First-principles data

compound & symmetry & theory & result & measured \\
\hline
SrCd$_5$O$_6$ & C2/m & HSE06 & calculated band gap 1.6 eV & - \\
BaZnO$_2$ & P3$_1$21 & r2SCAN+rVV10 & calculated lowest direct band-gap energy E$_{dir}$ 2.837 eV & - \\
ZrCo$_2$P$_2$ & P$\bar{3}$m1 & PBEsol & density of states N(E) averaged over approximately E$_F$ ± 0.2 eV 0.829 states/eV per atom & - \\
GeSe & Cmcm & vdW-DF-C09 & volume 26 A^3/atom & GeSe (Pnma): volume = 22.91 Å³/atom (diffraction) \\